Simulation summary

formula & symmetry & system & method & average volume per atom [Å3/atom] & expt. \\
\hline
tetragonal HfAu4 & #87 & +1% axial strain in the [001] direction & PET-OMat-S (machine-learned potential) & 18.2 & - \\
SnSiO4 & C2221 & - & PET-OMAD-S (machine-learned potential) & 16.1 & - \\
cubic ScNbAl4 & #216 & - & PET-OMat-S (machine-learned potential) & 17.0 & - \\
rutile SnO2 & P42/mnm & +3.6% uniaxial strain along [001] & DFT-LDA & 12.0 & unstrained SnO2 (P42/mnm): volume 11.92 Å³/atom (diffraction) \\
trigonal AlBN2 & #156 & - & CHGNet 0.3.0 (machine-learned potential) & 8.2 & - \\
monoclinic Ta3NbAsP3 & #8 & - & DFT (PBEsol) & 15.9 & - \\
trigonal Hg4OTe3 & #156 & - & r2SCAN+D3(BJ) & 30.2 & - \\
monoclinic Ta2GaB & #8 & - & MS-PBEl & 14.8 & - \\
monoclinic Nb3W2Mo & #10 & +2.25% axial strain in the [001] direction & HSE06 hybrid DFT & 16.7 & - \\
B4 magnesium selenide & - & - & r2SCAN-L & 25.9 & - \\
rhombohedral CsNa2LaCl6 & #146 & - & DFT (PBEsol) & 30.3 & - \\
β-zirconium molybdate & - & -2% axial strain in the [100] direction & DFT (PBEsol) & 13.0 & unstrained ZrMo2O8 (C2/c): volume 13.00 Å³/atom (diffraction) \\
tetragonal PbGaAlSe4 & #125 & - & r2SCAN meta-GGA & 26.6 & - \\
CsSbCl6 & R-3 & - & HSE06 hybrid DFT & 33.6 & - \\
tetragonal Na2InGaS4 & #121 & - & TPSSh & 25.2 & - \\
Sc2Co & I4/mcm & - & DFT (PBEsol) & 17.9 & volume 19.04 Å³/atom (diffraction) \\